crystal	space group	case	measured	method	remark	result
rhombohedral HfZr2Nb2O10	No. 166	biaxially strained by -1% in the (0001) plane	-	DFT (PBE)	-	E(ε) − E(0) 1.547 meV/atom; half-trace of the in-plane stress tensor (compression negative) -2.518 GPa
orthorhombic SnCSi2O8	No. 65	-	-	DFT (r2SCAN)	-	volume 8.8 Å3/atom
orthorhombic TiNb3O8	No. 71	-	-	DFT (LDA)	-	formation enthalpy -3.13 eV atom⁻¹
Zn2ClBr3	-	atomically thin sheet	-	DFT (PBEsol)	-	E_vac − E_CBM 3.23 eV
wurtzite LiBr	-	-4.5% strain along [1-100], no Poisson relaxation	unstrained LiBr (Fm-3m): band gap 7.9 eV	DFT (r2SCAN)	-	theoretical Eg^dir 5.673 eV
orthorhombic In2TeS	No. 40	-	-	DFT (PBEsol)	doubtful: it includes the strain energy of another functional's geometry	energy relative to the ordered Fmmm structure -14.20 meV/atom
hexagonal close-packed K	-	-	-	TPSS	-	D(E) averaged from about 0.2 eV below to about 0.2 eV above EF 0.741 states/eV per atom; Fermi velocity averaged over the Fermi surface 7.916 10⁵ m/s
tetragonal Cs3RbPt2Cl12	No. 115	under +2.25% shear between [001] and [100]	-	PET-MAD-S 1.6 (machine-learned potential)	-	E(ε) − E(0) 0.443 meV/atom; shearing stress (τ) 0.203 GPa
tetragonal Bi2RuAlO6	No. 123	external pressure of 8 GPa	-	hybrid DFT (HSE06)	-	largest local magnetic moment (spin contribution) 0.708 Bohr magnetons
face-centered cubic Al	-	external pressure of 6 GPa	Al (Fm-3m) at ambient pressure: volume 16.60 Å³/atom (diffraction)	r2SCAN+D4	-	volume 14.8 Å3/atom
Pb5MgS4Se2	Amm2	-	-	rev-vdW-DF2	-	formation enthalpy -0.65 eV atom⁻¹
orthorhombic Pt2NiCuAl4	No. 38	under +4.5% shear between [001] and [010]	-	DFT (PBE)	-	theoretical bandgap 0.00 eV
orthorhombic Ag9InSnBi	No. 38	+1.5% strain applied along the [100] axis	-	DFT (PBEsol)	-	D(E) averaged from about 0.4 eV below to about 0.4 eV above EF 0.289 states/eV per atom; E(ε) − E(0) 0.613 meV/atom; longitudinal stress in uniaxial tension (+) or compression (−) 0.777 GPa
orthorhombic W3TiSi8	No. 71	-	-	PET-OMat-S (machine-learned potential)	-	volume 13.8 Å3/atom
rhombohedral PbAl2ZrO6	No. 155	-	-	MACE-MPA-0+D3(BJ) (machine-learned potential)	-	volume 10.7 Å3/atom
HfPt2SSe5	-	atomically thin sheet, uniaxially strained by -1% along a shortest lattice vector	-	DFT (PBE)	doubtful	valence band maximum below the vacuum level 5.43 eV
InGa2AlSe4	P3m1	-	-	vdW-DF-cx	-	theoretical bandgap 0.88 eV
MnFeCoNi	Pmm2	-1.6% biaxial strain in the (001) plane	-	DFT (PBEsol)	-	first-shell Co bond distance (max.) 2.503 Å; lattice strain perpendicular to the (001) planes 1.015 %
SiO2	P6222	at 10 GPa	-	DFT (PBE)	doubtful	directional harmonic mean hole mass ⟨1/mh*⟩⁻¹ 2.341 m₀
cubic Au3NbSe4	No. 215	-	-	DFT (PBEsol)	-	C44 11.26 GPa
cubic LaCoO3	No. 221	external pressure of 7.5 GPa	LaCoO3 (perovskite, pseudocubic): saturation moment per atom 0.7 μB (10 K, per Co, at 25 kOe in plane; epitaxial film, tensile-strained on SrTiO3/Si(100), SQUID magnetometry)	DFT (r2SCAN)	doubtful	magnetization M 0.30 Bohr magnetons per atom
bcc Sn	Im-3m	at 0.5 GPa	-	PET-MAD-S 1.6 (machine-learned potential)	-	ΔH relative to Pm-3m 89.15 meV/atom
rhombohedral Na2V3SeO8	No. 166	-	-	PBE+U	-	a 6.216 Å; c 15.29 Å
half-Heusler TiCoSb	-	external pressure of 6 GPa	-	GW (G0W0@PBE)	-	theoretical bandgap 1.46 eV